Simulation summary

Calculations on a Cu-on-Zn substitution in a sheet of ZnMgCl4 (16.7% Cu) with HSE06+D3(BJ) yield an EA of 6.02 eV.
With PBE, we obtain for WGeSi [I4mm, #107] a stiffness matrix element C13 of 93.91 GPa, a stiffness matrix element C33 of 418.5 GPa and a stiffness matrix element C44 of 164.8 GPa.
With WC, we obtain for a (101) film of TiH2 (about 8 Å thick, with F for the outermost H) a work function φ of 4.30 eV.
With r2SCAN0, we obtain for the InAlYN3 (11-20) surface [P3m1, #156] (8.1 Å film) a calculated direct band gap of 2.852 eV.
With optB88-vdW, we obtain for MoWS2Se2 [P3m1, #156] a calculated widest DOS gap near the Fermi level EF of 0.640 eV and a calculated E_gap (HOMO-LUMO) of 0.640 eV. Measurements on MoWS2Se2 (alloy, P63/mmc) find an optical gap of 1.74 eV (nanostructure, UV-Vis absorbance).
With LDA, we obtain for a (11-20) film of TiS (about 8 Å thick, with Se for the outermost S) a DOS within ~0.2 eV of EF of 1.011 states/eV per atom, a spin polarization near the Fermi level of 21.36 % and a maximum atom-resolved spin moment of 0.541 μ_B.
Calculations on a Cu-on-Pd substitution in ZnPdP4 [Pc, #7] (1 in 4) with PET-OMAD-S (machine-learned potential) yield a substitution energy of 1.08 eV.
Calculations on a sheet of HfSn3Se8 [P2/m] (1 layer) with PBE+D3(BJ) yield a heat of formation of -0.49 eV/atom.
Calculations on the Pt2GeSi (100) surface [Pmn21, #31] (5.5 Å film) with PBE yield an average distance from each atom to its closest neighbor of 2.433 Å, a film thickness (nucleus to nucleus) of 3.829 Å and a smallest interatomic separation of 2.393 Å.
Calculations on the AlInP2 (11-20) surface [R3m, #160] (9.9 Å film) with revPBE+D3(BJ) yield a calculated VBM–CBM gap of 1.16 eV. Measurements on In0.5Al0.5P (zincblende random alloy, F-43m) find a smallest direct gap of 2.6 eV (film, low-temperature optical absorption).
Calculations on the CuPt-type AgPt (11-20) surface (5.6 Å film) with PBE yield a calculated VBM–CBM gap of 0.00 eV.
With PBE, we obtain for PbZrSr2O6 [P4/mbm, #127] (remark: doubtful) a reciprocal of the direction-averaged inverse hole effective mass of 1.996 mₑ.